DFT results

magnesium aluminium oxide (I-42d) was studied in DFT (r2SCAN), where its bulk modulus equals 143 GPa. Measurements on MgAl2O4 (spinel, Fd-3m) find a bulk modulus of 194 GPa (high-pressure structure study).
Within DFT (r2SCAN), K2Cu2TiTe4 (P4_2/mcm) is found to have a volume of 29.7 Å³/atom.
Within DFT (r2SCAN), LiFeRh4Al6 (P-3m1) is found to have a volume of 13.2 Å³/atom.
Fr2PtSb2 (Cmcm) was studied in r2SCAN+rVV10, where its shear modulus equals 8 GPa and its Young's modulus equals 20 GPa.
Within DFT (r2SCAN), scandium(III) fluoride (P6_322) is found to have a bulk modulus of 25 GPa. In the lab, ScF3 (Pm-3m) shows a bulk modulus of 61 GPa (290 K, neutron powder diffraction).
Within hybrid DFT (HSE06), NiAl3O6 (P1) is found to have a calculated band gap of 2.27 eV.
Within DFT (r2SCAN), Hf2PtSi2 (P21/m) (no spin) is found to have an energy of formation of -0.96 eV/atom.
Mn2Au3Sb3 (P4/mmm) was studied in r2SCAN+rVV10, where its volume equals 21.2 Å³/atom.